Computed values

## trigonal Sc$_2$BN$_3$ (P$\bar{3}$m1)
SevenNet-0 (machine-learned potential) results
lowest zone-center optical phonon frequency (negative if imaginary): -610.4 1/cm

## LaIn3 (Pm-3m), on the lattice of LuIn3
PET-OMat-S (machine-learned potential) results
remark: without LO-TO splitting
maximum zone-center phonon frequency (no LO-TO splitting): 166 1/cm

## orthorhombic ordered Si$_{0.5}$Ge$_{0.5}$ (Imm2)
SevenNet-0 (machine-learned potential) results
average volume per atom: 21.8 Å3/atom

## cubic SrTiO3 (Pm-3m)
GW (G₀W₀@PBE) results
calculated electronic band gap: 3.32 eV
lab value: band gap = 3.2 eV (cubic perovskite)

## rhombohedral ScInO$_3$ (R3c)
PBEsol results
low-frequency dielectric constant: 16.5

## hexagonal BaLu$_2$Zr (P$\bar{6}$m2)
rSCAN results
remark: doubtful: it includes the strain energy of another functional's geometry
formation enthalpy: 0.26 eV per atom

## cubic NiGeAs (F$\bar{4}$3m)
SevenNet-0 (machine-learned potential) results
formation enthalpy: -0.21 eV per atom

## L12 TiCo$_3$ (Pm$\bar{3}$m)
SCAN results
remark: doubtful
net magnetic moment μ: 0.70 μB/atom

## tetragonal RuCuAg (I4mm), under biaxial strain of +1.5% in the (110) plane, other dimensions fixed
PBE results
electronic density of states near the Fermi level (within about 0.2 eV): 0.923 states/eV per atom
mean Fermi velocity ⟨v$_F$⟩: 3.846 10⁵ m/s

## tetragonal K$_4$PbTe$_3$ (I4/mcm), fixed Tl$_4$PbTe$_3$ cell
PBEsol results
conduction-band effective mass: 0.11 m_0

## trigonal MgZn$_2$O$_3$ (P3m1), biaxially strained by -1% in the (0001) plane
HSE06@PBE results
calculated electronic band gap: 3.10 eV
lab value: MgZn2O3 (alloy, P63mc): band gap = 3.99 eV (film, optical transmission)

## trigonal In$_2$GaP$_2$Sb (P3m1)
PET-MAD-S 1.6 (machine-learned potential) results
lowest zone-center optical phonon frequency (negative if imaginary): 46.39 1/cm

## monoclinic ordered Al$_2$S$_{1.5}$Se$_{1.5}$ (P2/m)
PBE+D3(BJ) results
calculated direct band gap: 0.599 eV

## AlBAs2 (Amm2)
revPBE+D3(BJ) results
electronic density of states near the Fermi level (within about 0.4 eV): 0.111 states/eV per atom

## gamma-LiAlO$_2$
MACE-MPA-0 (machine-learned potential) results
average volume per atom: 10.9 Å3/atom
lab value: volume = 10.43 Å³/atom (345 K, diffraction)

## orthorhombic TaZr$_2$TiSi$_8$ (Amm2)
WC results
remark: doubtful: it includes the strain energy of another functional's geometry
formation enthalpy: -0.60 eV per atom